* CoCuAg8 intermetallic (Cmmm), on the lattice of CoCuPt8: DFT (r2SCAN) average nearest-neighbor distance ⟨dNN⟩ 2.676 Å, ⟨d⟩ from the Ag site to its 12 NNs 2.764 Å
* HgCd3SSe2Te (Cm): PET-OMat-S (machine-learned potential) bulk modulus B0 43 GPa
* CsKAgF5 (cesium potassium silver fluoride) (Pmmm): DFT (PBEsol) (remark: doubtful: the cell and its end members may not have kept one structure) mixing energy relative to Cs2AgF5 and K2AgF5 in the P4/mmm structure -0.806 meV/atom
* KLi2VO4 (potassium lithium vanadium oxide) (I-42m), at 2.5 GPa: DFT (r2SCAN) volume 11.9 Å3/atom
* 4Hb-TaS2 (P63/mmc), -0.5% biaxial strain in the (0001) plane: HSEsol calculated band gap Eg 0.00 eV
* KTiO3 (potassium titanium oxide) (C2/m): DFT (r2SCAN) E_f -2.51 eV atom⁻¹
* TiIr (Cmmm), -1.5% biaxial strain in the (001) plane: vdW-DF-C09 volume 14.4 Å3/atom; vs measured: unstrained TiIr (P4/mmm): volume 14.74 Å³/atom (diffraction)
* GaSiP (R3m): DFT (PBEsol) E_f -0.25 eV atom⁻¹
* anatase TiO2: PET-OMAD-S (machine-learned potential) bulk modulus B0 191 GPa; vs measured: bulk modulus 190 GPa (anatase, 298 K, isothermal)
* TiNb3C3 (titanium niobium carbide) (R3m): hybrid DFT (HSE06) E_f -0.72 eV atom⁻¹
* TlBiTe2 (R3m): hybrid DFT (HSE06) volume 36.0 Å3/atom
* γ-MoC: r2SCAN+rVV10 volume 10.3 Å3/atom